{"formula": "alpha-tellurium dioxide", "sg": "P41212", "case": "uniaxial strain ∥ [100]: +2.4%, transverse dimensions constant", "xc": "r2SCAN", "remark": "without LO-TO splitting", "highest zone-center phonon [cm-1]": 779, "lab value": "unstrained TeO2 (alpha-TeO2 tetragonal, P41212): highest zone-centre phonon = 784 cm⁻¹ (single crystal, polarized Raman)"}
{"formula": "MoIr2Al", "sg": "P4/mmm", "xc": "PET-OMAD-S (machine-learned potential)", "shear modulus (Hill average) [GPa]": 153.1, "Young's modulus (Hill average) [GPa]": 386.1, "elastic constant C11 [GPa]": 507.2, "elastic constant C12 [GPa]": 119.4, "elastic constant C13 [GPa]": 197.9, "elastic constant C33 [GPa]": 380.7}
{"formula": "Cu2InGaTe4", "sg": "I-42m", "xc": "r2SCAN", "lowest optical phonon at the zone centre (negative if imaginary) [cm⁻¹]": 51.49, "mean lattice thermal conductivity at 300 K [W/(m K)]": 8.667, "lattice thermal conductivity along the c axis at 300 K [W/(m K)]": 7.803, "mean lattice thermal conductivity at 300 K with a single isotope of each element [W/(m K)]": 8.809}
{"formula": "Mg2CdBN3", "sg": "P63/mmc", "xc": "r2SCAN", "remark": "without LO-TO splitting", "highest zone-center phonon [cm-1]": 1793}
{"formula": "B3N2P", "sg": "I-4m2", "case": "uniaxially strained by -1.6% along [110]", "xc": "GAM", "energy relative to the unstrained cell [meV/atom]": 3.244, "uniaxial stress, positive in tension [GPa]": -7.987}
{"formula": "Pd3Cu2Ge", "sg": "Cmmm", "xc": "r2SCAN+SOC", "volume [Å³/atom]": 14}
{"formula": "Pt2NiAl", "sg": "P4/mmm", "xc": "r2SCAN", "density [g/cm³]": 14.65, "mean distance to the nearest neighbour [Å]": 2.639, "lattice constant a [Å]": 3.886, "lattice constant c [Å]": 3.571, "mean distance from the Ni site to its 12 nearest neighbours [Å]": 2.675}
{"formula": "CrCu8", "sg": "I4/mmm", "xc": "AM05", "magnetic moment [μB/atom]": 0.5}
{"formula": "YAgCuSi2", "sg": "I-4m2", "xc": "PBEsol", "elastic constant C33 [GPa]": 214.7, "elastic constant C44 [GPa]": 83.40, "Drude plasma energy (mean over directions) [eV]": 4.479, "Drude plasma energy (in the basal plane) [eV]": 4.642, "Drude plasma energy (along c) [eV]": 4.133, "resistivity times mean free path, ρλ (mean over directions) [10⁻¹⁶ Ω m²]": 19.98}
{"formula": "Ga4B2As5Sb", "sg": "P3m1", "xc": "PBEsol", "elastic constant C44 [GPa]": 42.16, "Poisson's ratio (Hill average)": 0.238, "Vickers hardness (empirical estimate) [GPa]": 7.720, "longitudinal speed of sound in a polycrystal [km/s]": 5.222, "transverse speed of sound in a polycrystal [km/s]": 3.063, "elastic Debye temperature [K]": 371.0}
{"formula": "NbRu5Si4", "sg": "P4/mmm", "xc": "PET-OMat-S (machine-learned potential)", "bulk modulus [GPa]": 236}
{"formula": "Ba2Zn3Ga", "sg": "Pmm2", "xc": "PBEsol", "remark": "without LO-TO splitting", "highest zone-center phonon [cm-1]": 176}
{"formula": "Ba2LuAsO6", "sg": "Fm-3m", "xc": "r2SCAN", "static dielectric constant": 19}
{"formula": "Hf2ZrPt3Ni3Zn3", "sg": "Imm2", "xc": "SG4", "volume [Å³/atom]": 15}
{"formula": "chalcopyrite CuBS2", "case": "uniaxially strained by -1% along [110]", "xc": "PBEsol", "calculated smallest direct gap [eV]": 1.663, "lab value": "unstrained CuBS2 (I-42d): band gap = 3.61 eV (powder, UV-Vis diffuse reflectance)"}
{"formula": "Fr2BaSrF6", "sg": "Fm-3m", "case": "(111)-plane biaxial strain: +2%, cell clamped out of plane", "xc": "PET-MAD-S 1.6 (machine-learned potential)", "remark": "without LO-TO splitting", "highest zone-center phonon [cm-1]": 389}